Computed values

HSE gives RbCsAg3AuAs2 (space group Cm) an electron band mass of 0.30 m_0.
GGA-PBEsol gives CsKSb2STe2Se (space group P1) a bulk modulus B of 12 GPa.
DD-r2SCANH predicts that Pb3S2Br2 (space group C2/m, no. 12) has a calculated energy band gap of 2.42 eV.
AM05 gives GaYN2 (space group P3m1, no. 156) an average volume per atom of 14.7 Å³ per atom.
SG4 predicts that RhVNb2 (space group P4/mmm, no. 123) (biaxially strained by +1.5% in the (001) plane) (remark: without LO-TO splitting) has a highest phonon wavenumber at q = 0 (without LO–TO splitting) of 272 cm^-1.
HSE gives WMoTa2C3 (space group R3m, no. 160) (remark: doubtful: it includes the strain energy of another functional's geometry) a ΔHf of -0.25 eV per atom.
MACE-MPA-0 (machine-learned potential) predicts that Pd2NbTa (space group P4/mmm, no. 123) has a lowest zone-center optical phonon frequency (negative if imaginary) of 103.4 cm^-1.
MACE-MPA-0 (machine-learned potential) gives LuScTiCo3 (space group C2/m) an isotropic shear modulus μ (Hill approximation) of 47.72 GPa, an isotropic Young's modulus in the Voigt–Reuss–Hill (VRH) scheme of 124.8 GPa, a highest zone-center phonon frequency of the computed cell of 246.8 cm^-1, a Sc2TiCo3–Lu2TiCo3 mixing energy (Cmmm endmembers as reference) of 10.30 meV/atom, a Poisson's ratio (Hill) of 0.307 and a polycrystalline P-wave velocity of 4.604 km s⁻¹.
As measured, S (Fddd) has a band gap of 2.65 eV (direct). r2SCAN+D3(BJ) predicts that elemental sulfur (S) (space group Cmcm, no. 63) has a calculated energy band gap of 1.30 eV.
GGA-PBEsol predicts that GaInN2 (space group P3m1, no. 156) has an average volume per atom of 13.4 Å³ per atom.
DFT-LDA predicts that palladium diselenide (PdSe2) (space group P21/c, no. 14) (biaxially strained by +1% in the (001) plane) has a lowest zone-center optical phonon frequency (negative if imaginary) of 54.99 cm^-1.
MS-B86bl predicts that MoTiW2Se8 (space group Pmm2, no. 25) has an electronic density of states near the Fermi level (within about 0.4 eV) of 0.320 states/eV per atom.
GGA-PBEsol gives GaSc2N3 (space group C2/c, no. 15) a calculated energy band gap of 0.88 eV.
SevenNet-0 (machine-learned potential) gives GaInAsSb (space group P4mm, no. 99) (biaxially strained by +1.5% in the (001) plane) a strain energy of 1.008 meV/atom and an average in-plane normal stress (+ tensile, − compressive) of 0.409 GPa.
HISS gives CaSrRa2Br8 (space group C2/m, no. 12) (uniaxially strained by +3% along [010]) a calculated energy band gap of 5.58 eV.
GGA-PBEsol predicts that IrCaGe2 (space group R-3m, no. 166) has a calculated energy band gap of 0.00 eV.
GGA-PBEsol predicts that CuZn2Ga (space group Pmm2) has a bulk modulus B of 101 GPa.
GGA-PBEsol predicts that ZnBe6S2Se5 (space group R3m, no. 160) has an electron band mass of 0.36 m_0.
vdW-DF-cx gives Bi2PdBa (space group Cmcm, no. 63) an average volume per atom of 30.2 Å³ per atom.
GGA-PBEsol predicts that PbVO2H (space group P4/mmm) (remark: not the ground state) has an electronic density of states near the Fermi level (within about 0.2 eV) of 0.477 states/eV per atom, a DOS spin polarization near EF of 31.67 % and a largest local magnetic moment (spin contribution) of 1.078 μB.
HSE predicts that Al7As2Sb5 (space group R3m, no. 160) (uniaxially strained by +2% along [11-20]) has a calculated energy band gap of 0.98 eV.
Experimentally, unstrained PbCsCO3F (P-6m2) has a highest zone-centre phonon of 1407 cm⁻¹ (vibrational spectroscopy). r²SCAN predicts that PbCsCO3F (space group P-6m2, no. 187) (+1.5% (0001) biaxial strain, out-of-plane dimension fixed) (remark: without LO-TO splitting) has a highest phonon wavenumber at q = 0 (without LO–TO splitting) of 1414 cm^-1.
EAM (force field) predicts that Ni2Ti (space group Fd-3m, no. 227) (uniaxially strained by +1.6% along [001]) has a strain energy of 1.497 meV/atom and a uniaxial stress σ (positive in tension) of 2.242 GPa.
HSE predicts that Zn3Al5 (space group Cmmm) (remark: without LO-TO splitting) has a highest phonon wavenumber at q = 0 (without LO–TO splitting) of 305 cm^-1.
r²SCAN gives NiPd2RuGe2 (space group P-4m2, no. 115) an average volume per atom of 14.4 Å³ per atom.
MACE-MPA-0 (machine-learned potential) predicts that Zn2Sr3BaAs2Sb2 (space group Pm, no. 6) has a ΔHf of -0.87 eV per atom.
GGA-PBEsol gives Mg2CaAsP (space group P-3m1, no. 164) (superlattice with 2/2 periodicity) an average ε∞ of 8.643, a mean κ_lat (T = 300 K) of 4.997 W/m·K, a κL (⊥ c, 300 K) of 5.578 W/m·K, a lattice thermal conductivity parallel to c (300 K) of 3.836 W/m·K, an average κL at 300 K (isotopically pure) of 5.058 W/m·K and a direction-averaged n(0) of 2.940.
MS0 gives dilithium cyanamide (Li2CN2) (space group R-3m, no. 166) a calculated energy band gap of 4.53 eV.
r²SCAN gives Pt3La (space group Pm-3m, no. 221) an electron-phonon interaction constant lambda of 0.261 and a mean free path le of conduction electrons at 300 K of 12.10 nm.
mBEEF predicts that Sc2AsO2 (space group I4/mmm, no. 139) has an electronic density of states near the Fermi level (within about 0.2 eV) of 0.123 states/eV per atom.
r²SCAN predicts that SnIn2AgAu2 (space group P-4m2, no. 115) (biaxially strained by -1.5% in the (001) plane) has a cell length a of 4.573 angstrom, a lattice constant c of 6.606 angstrom, a mass per unit volume of 10.22 g/cm^3, an average nearest-neighbor distance of 2.819 angstrom, a shortest bond length from Sn to its first coordination sphere of 2.816 angstrom and a maximum first-shell Sn–neighbour separation r_max of 2.816 angstrom.
r²SCAN gives AgAuAl2O4 (space group P-6m2) (remark: without LO-TO splitting) a highest phonon wavenumber at q = 0 (without LO–TO splitting) of 801 cm^-1.